Calculated properties

When ordered Al0.5Ga1.5O3 in Cm ((001) biaxial strain, ε = +0.75%) is calculated with DFT (LDA), the calculated Eg (direct) is 2.610 eV. When Al0.5Ga1.5O3 (alloy, monoclinic beta, C2/m) is measured, the band gap is 5.15 eV (film, XPS energy loss onset). When ordered Hf0.5Zr0.5Sn0.5Ge0.5O4 in Pm (-1.5% strain applied along the [001] axis) is calculated with GW (G0W0@PBEsol), the calculated Eg (direct) is 3.854 eV. When TaP in P-62m is calculated with DFT-PBE, the B0 is 160 GPa. In experiments on TaP (I41md), the bulk modulus is 225 GPa (synchrotron XRD in a diamond anvil cell). We ran DFT-PBE on NbVMoSi6 in P2 and found that its calculated band gap Eg is 0.0 eV. When Co2RuSi6 in P-3m1 is calculated with rSCAN, the density of electronic states g(E) within roughly 0.2 eV on either side of the Fermi level is 0.323 states/eV per atom. When HfMoO5 in I4mm is calculated with DFT-PBEsol (remark: doubtful), the mh* (harmonic average over directions) is 1.522 mₑ. When CoNiGeSi in P21 is calculated with DFT-PBE, the mean atomic volume is 12 Å³ per atom. When Ti2CoPtSi2 in P2_1/m (+2.4% strain applied along the [100] axis) is calculated with SevenNet-0 (machine-learned potential), the mean atomic volume is 14 Å³ per atom. When colquiriite lithium calcium aluminium fluoride ((0001) biaxial strain, ε = +0.75%) is calculated with DFT (LDA), the electron effective mass is 0.57 mₑ. When CoSb2O6 in P42/mnm is calculated with PBE+U, the calculated band gap Eg is 0.2 eV. Experimentally, CoSb2O6 (P42/mnm) has an optical gap of 1.82 eV (powder, UV-visible spectroscopy). We ran DFT-PBE on ordered Hf0.5Zr0.5SiO4 in I-4m2 ((110) biaxial strain, ε = -4.5%) and found that its electron effective mass is 1.60 mₑ. We ran AM05 on half-Heusler HfPtGe in F-43m (remark: without LO-TO splitting) and found that its highest phonon wavenumber at q = 0 (without LO–TO splitting) is 179 cm⁻¹.